DFT results

When a neutral O vacancy (site 1 of 3) in KGaCr2O8 (C2/m) (36-atom cell, from the pure elements) is calculated with DFT-PBEsol, the defect formation enthalpy ΔH_f is 3.96 eV.
We ran DFT-r2SCAN on a neutral vacancy on the potassium sublattice (V_K) in tetragonal KBC4N4 (I41/a, #88) (cell size N_atoms = 40) and found that its net spin magnetic moment per cell is 1 μ_B and its maximum site-projected spin moment is 0.034 μ_B.
When SnSe (Fm-3m) is measured, the volume is 27.27 Å³/atom (diffraction). When alpha-SnSe (Pnma) is calculated with rev-vdW-DF2, the average volume per atom is 27.2 A^3/atom.
We ran PBEsol+SOC on a neutral vacancy on the bismuth sublattice (V_Bi) in monoclinic ScBi2S4Br (C2/m, #12) (cell size N_atoms = 48) (remark: doubtful: differences from other cells or methods may come from unequal k-meshes, smearings or other settings) and found that its maximum site-projected spin moment is 0.212 μ_B.